[r2SCAN] La₂CuSb₄ (P4̄m2): density = 7.01 g/cm^3, energy above the convex hull of competing phases = 7 meV/atom, atomisation energy per atom = 4.05 eV/atom, DOS(EF) = 0.36 per eV per atom
[RPBE] BaRhAs (P2₁3): H adsorption energy (RPBE) = -0.50 eV, CH₃ adsorption energy using the revised PBE functional of Hammer, Hansen and Nørskov = 0.46 eV, E_ads(H) − E_ads(CH₃) (RPBE) = -0.97 eV
[r2SCAN] Y4Zr3O12 (P-1): shear modulus of elasticity = 81 GPa, elastic modulus (E) = 210 GPa
[r2SCAN+U+rVV10] MgMo₂O₄ (Fd3̄m), (211) surface plane (remark: may be polar): surface formation energy = 2.08 J m⁻²
[r2SCAN] Sc₅C₂Br₉ (P1̄): shear modulus of elasticity = 12 GPa, elastic modulus (E) = 31 GPa
[HSE06 with spin-orbit coupling] PtSnTe (P2₁3): ΔEg (smallest vertical gap minus band gap, HSE06 with SOC) = 0.22 eV, decrease in the HSE06 bandgap on including SOC = -0.02 eV
[HSE06] orthorhombic strontium metaplumbate (Pnma): calculated lowest direct bandgap = 1.41 eV, density = 7.82 g/cm^3, energy above the convex hull of competing phases = -8 meV/atom [lab value: band gap 1.76 eV (optical), density 7.828 g/cm³ (perovskite, from unit-cell volume)]
[r2SCAN] BaLa₂O₂ (P3̄m1), (0001) surface plane: surface formation energy = 0.42 J m⁻²